DFT results

We ran optB88-vdW on HfTi3CN [Amm2] and found that its formation energy from the elements is -1.06 eV/atom.

When Ag1 Pt4 Sr1 [No. 216] is calculated with SCAN (remark: doubtful: it includes the strain energy of another functional's geometry), the formation energy from the elements is -0.58 eV/atom.

When As1 B2 In2 Sb3 [No. 115] is calculated with DFT (r2SCAN), the formation energy from the elements is 0.20 eV/atom.

We ran N12 on MgLaCuAu [R3m] and found that its formation energy from the elements is -0.39 eV/atom.

We ran BEEF-vdW on Ca2 Ge1 Pd4 Sb2 Si1 [No. 38] and found that its formation energy from the elements is -0.67 eV/atom.

When Mo1 O2 S2 Tl2 [No. 15] is calculated with DFT (r2SCAN), the formation energy from the elements is -1.15 eV/atom.

We ran PET-OMat-S (machine-learned potential) on Al1 Ga1 In1 Sb3 [No. 25] and found that its formation energy from the elements is -0.12 eV/atom.

When Ta2 Ti1 W3 [No. 164] is calculated with DFT (r2SCAN), the formation energy from the elements is -0.04 eV/atom.

When Cu3 Ni1 [No. 25] is calculated with MACE-MPA-0 (machine-learned potential), the formation energy from the elements is 0.02 eV/atom.

When Ba3 Hf2 Se8 Sr1 [No. 5] is calculated with TPSS (remark: doubtful: it includes the strain energy of another functional's geometry), the formation energy from the elements is -1.78 eV/atom.

We ran DFT-PBEsol on Mg1 Se3 Zn2 [No. 156] and found that its formation energy from the elements is -0.84 eV/atom.

When Ir1 Ni1 Pt1 Si3 [No. 160] is calculated with PET-OMat-S (machine-learned potential), the formation energy from the elements is -0.42 eV/atom.

When Au6 B1 Sn2 [No. 225] is calculated with BLYP, the formation energy from the elements is 0.13 eV/atom.

When Al2 Ti3 W1 [No. 164] is calculated with MS-PBEl, the formation energy from the elements is -0.34 eV/atom.

We ran GAM on Al2 Cu2 S2 Se1 Te1 [No. 8] and found that its formation energy from the elements is -0.04 eV/atom.

We ran LAK on Cu2 Ge1 Se3 Te1 Zn1 [No. 8] (remark: doubtful: it includes the strain energy of another functional's geometry) and found that its formation energy from the elements is -0.40 eV/atom.

When LiPbP [P4/nmm] is calculated with PET-OMAD-S+D3(BJ) (machine-learned potential), the formation energy from the elements is -0.32 eV/atom.

We ran r²SCAN+D3(BJ) on Al2 I6 Sn1 [No. 146] and found that its formation energy from the elements is -0.84 eV/atom.

When half-Heusler HfPtGe is calculated with PET-OMAD-S (machine-learned potential), the formation energy from the elements is -1.00 eV/atom.

We ran DFT-PBEsol on Ba2 Se3 [No. 109] and found that its formation energy from the elements is -1.63 eV/atom.

We ran MACE-MPA-0 (machine-learned potential) on V8Ir [I4/mmm] and found that its formation energy from the elements is -0.22 eV/atom.

We ran r²SCAN+SOC on Ta2 V1 W3 [No. 123] and found that its formation energy from the elements is -0.06 eV/atom.

We ran MACE-MPA-0 (machine-learned potential) on MgHg2ZnTe4 [R3m] and found that its formation energy from the elements is -0.43 eV/atom.

When N4 Nb1 Sc3 [No. 65] is calculated with SevenNet-0 (machine-learned potential), the formation energy from the elements is -1.78 eV/atom.

When B1 In1 N4 Sc2 [No. 6] is calculated with AM05 (remark: doubtful: it includes the strain energy of another functional's geometry), the formation energy from the elements is -0.80 eV/atom.

When Ag2 Cd1 Sn1 Te4 [No. 121] is calculated with DFT-PBEsol, the formation energy from the elements is -0.15 eV/atom.

When Mo1 Pd1 Ti1 [No. 129] is calculated with vdW-DF3-opt2 (remark: doubtful: it includes the strain energy of another functional's geometry), the formation energy from the elements is -0.43 eV/atom.

When Fe1 Pt1 (P4/mmm) is measured, the formation enthalpy is -45.9 kJ/mol (give or take 0.02). When Fe1 Pt1 [No. 51] is calculated with DFT (LDA) (remark: doubtful: it includes the strain energy of another functional's geometry), the formation energy from the elements is -0.10 eV/atom.

When Cd1 Cu1 Pt2 [No. 99] is calculated with DFT (LDA), the formation energy from the elements is -0.10 eV/atom.

When Sr2MgZn [R3m] is calculated with r²SCAN+SOC, the formation energy from the elements is -0.06 eV/atom.

When C1 Nb2 Si1 [No. 25] is calculated with WC, the formation energy from the elements is -0.23 eV/atom.

We ran DFT-PBEsol on S3 W1 [No. 204] and found that its formation energy from the elements is -0.41 eV/atom.